With LDA, we obtain for a (11-20) slab of intermetallic AgZnGa in P3m1, trigonal (5.8 Å thick film) (remark: doubtful: it includes the strain energy of another functional's geometry) a surface energy of 0.94 J m-2.
With HSE, we obtain for a (100) slab of intermetallic Ni2AuCu in I-4m2, tetragonal (3.7 Å thick film) a calculated VBM–CBM gap of 0.00 eV.
Calculations on Cu2ZnSnS4 in I-4 with r2SCANh yield a calculated widest band gap in the vicinity of the Fermi level of 1.138 eV and a calculated highest occupied to lowest unoccupied eigenvalue gap of 1.138 eV.
Calculations on a (100) slab of intermetallic PdZn3 in I4/mmm, tetragonal (9.4 Å thick film) with optB88-vdW (remark: doubtful: it includes the strain energy of another functional's geometry) yield a surface energy of 1.16 J m-2.
With SevenNet-0 (machine-learned potential), we obtain for HfGeSi2O8 in Cmm2, orthorhombic a formation energy from the elements of -2.50 eV per atom.
As measured, SnO2 (Pbcn) has a band gap of 3.74 eV (film, optical transmission). With GGA-PBEsol, we obtain for a Mn dopant on a Sn site in alpha-PbO2-type tin dioxide (Mn doping level: 25%) a calculated widest band gap in the vicinity of the Fermi level of 1.201 eV and a calculated highest occupied to lowest unoccupied eigenvalue gap of 1.201 eV.
Calculations on a Ba dopant on a Rb site in rubidium potassium calcium antimonide RbKCa2Sb2 in P4mm, tetragonal (1 out of 4) with EV93 (remark: doubtful) yield a cell spin magnetic moment of 1 μB.
Calculations on a (010) slab of iron silicide Fe5Si in Cmmm, orthorhombic (11.8 Å thick film) with HSEsol yield a calculated VBM–CBM gap of 0.00 eV.